Computed values

We ran HSE06 on Ba2ScBiO6 in R-3, no. 148 (remark: doubtful) and found that its calculated direct gap Eg,dir is 3.693 eV and its hole effective mass mh* harmonically averaged over directions is 1.138 m₀. We ran WC on CdPtH6 in R-3, no. 148 and found that its bulk modulus B0 is 38 GPa. We ran optPBE-vdW on RhPt5 in C2/m, no. 12 (uniaxially strained by +3.6% along [100]) and found that its mean density of states in a window of roughly ±0.2 eV centred on EF is 2.021 states/eV per atom, its strain energy per atom is 9.552 meV/atom and its longitudinal stress in uniaxial tension (+) or compression (−) is 5.323 GPa. When Cu2CrS4 in P-42m, no. 111 (+1% (001) biaxial strain) is calculated with r2SCAN+rVV10, the mean atomic volume is 20 A^3/atom. We ran HISS on WZr3Si3Ge in Pm, no. 6 and found that its mean density of states in a window of roughly ±0.2 eV centred on EF is 0.369 states/eV per atom. When hexagonal InGaO3 is calculated with GGA-PBEsol, the cell length a is 3.329 Å, the cell parameter along the c axis is 12.06 Å, the theoretical density is 6.672 g/cm^3 and the mean nearest-neighbour (NN) spacing is 1.992 Å. Experimentally, InGaO3 (P63/mmc) has a = 3.31, c = 12.039 Å (database record of J. Inorg. Nucl. Chem. 30). We ran LDA on Ag2HgGeTe4 in I-4 (+0.75% biaxial strain in the (001) plane) and found that its strain energy per atom is 0.404 meV/atom and its average in-plane stress (tensile positive) is 0.300 GPa. We ran r²SCAN on ZnCdGa4O8 in C2/m, no. 12 and found that its CBM effective mass is 0.23 m₀.